First-principles data

r2SCAN+rVV10 predicts that La2ThPuSe4 [P2/m] has an atomic volume of 26.9 A^3/atom.
r2SCAN predicts that CuLa2Si3 [Fmmm] has an atomic volume of 21.4 A^3/atom.
r2SCAN+rVV10 gives Pd4Sr3Sb4 [Pmmm] an atomic volume of 25.1 A^3/atom.
r2SCAN+rVV10 gives ordered GdOBr0.5Cl0.5 [P4mm] an atomic volume of 18.4 A^3/atom.
r2SCAN+U gives MgCuAg2Ba2F14 [P-1] an atomic volume of 13.7 A^3/atom.
r2SCAN+rVV10 predicts that CdB3O3(OH)5·H2O [P-1] has an atomic volume of 8.2 A^3/atom.
r2SCAN predicts that AlAg3Ba [Cmcm] has an atomic volume of 23.1 A^3/atom.
r2SCAN+rVV10 predicts that (C4H6O6)(C4H4N2) [P1] has an atomic volume of 8.8 A^3/atom. Measurements on it find a volume of 9.63 Å³/atom (293 K, diffraction).
r2SCAN gives Zr3BTe [Cmcm] an atomic volume of 19.5 A^3/atom.
r2SCAN predicts that LiBa2Al(CN2)4 [P212121] has an atomic volume of 15.1 A^3/atom.
r2SCAN+U gives PbPuO4 [Pbcm] an atomic volume of 14.9 A^3/atom.
r2SCAN gives Ru2Sc3Ge3 [Cmcm] an atomic volume of 17.7 A^3/atom.